With PET-OMAD-S (machine-learned potential), we obtain for Sr3NBi (space group Pm-3m) a V/N of 27.6 Å³/atom.
With PET-OMAD-S (machine-learned potential), we obtain for Sn3Si5 (space group P-4m2) a V/N of 25.0 Å³/atom.
Calculations on GaP (ε_biax = -0.75% in the (001) plane) with DFT (PBE) yield a V/N of 20.8 Å³/atom. Measurements on unstrained GaP (F-43m) find a volume of 20.24 Å³/atom (diffraction).
With PET-OMAD-S (machine-learned potential), we obtain for Ge5Si (space group P3m1, trigonal) (ε_biax = +1.5% in the (11-20) plane) a V/N of 22.7 Å³/atom.